First-principles data

- RhCu5 (P-3m1): LAK density of states N(E) averaged over approximately EF ± 0.2 eV 0.525 states/eV per atom
- Ba2SnOS3 (Immm): HSEsol computed band gap Eg 1.5 eV
- HfTaMo2O8 (C2/m): PBEsol+DMFT max. long-lived d moment (PM state) 2.235 Bohr magnetons, largest instantaneous d-electron local moment 2.532 Bohr magnetons
- ordered Mg0.2Zn0.8S0.2Te0.8 (I-4m2): r2SCAN computed Eg^dir 1.821 eV
- CaPdCuGa2 (I-4m2), at 10 GPa: r2SCAN density of states N(E) averaged over approximately EF ± 0.2 eV 0.465 states/eV per atom
- Pb2CdBeS4 (P3m1), constrained to the Pb2CdBeSe4 lattice: PBEsol hole effective mass (harmonic mean over directions) 1.677 mₑ
- Li2AgAuAs4 (P1): vdW-DF2 volume 23 Å³/atom
- V2MoC2 (Cmc21): SevenNet-l3i5 (machine-learned potential) bulk modulus B0 254 GPa
- indium oxide (Cmcm): PBEsol formation energy -1.5 eV atom⁻¹ [expt.: In2O3 (Ia-3): formation enthalpy = -1.919 eV/atom (298 K, Kubaschewski thermochemical tables)]
- MgPtNiIn (F-43m), +2% uniaxial strain parallel to [111]: PBEsol+SOC density of states N(E) averaged over approximately EF ± 0.2 eV 0.521 states/eV per atom, average electron speed at the Fermi level 6.437 10⁵ m/s
- Fe2CoPt2Ni (P4mm): PBEsol magnetization M 1.5 μB per atom
- NaAg2AlBr6 (Fm-3m): PET-MAD-S 1.6 (machine-learned potential) (remark: without LO-TO splitting) maximum zone-center phonon frequency (no LO-TO splitting) 300 1/cm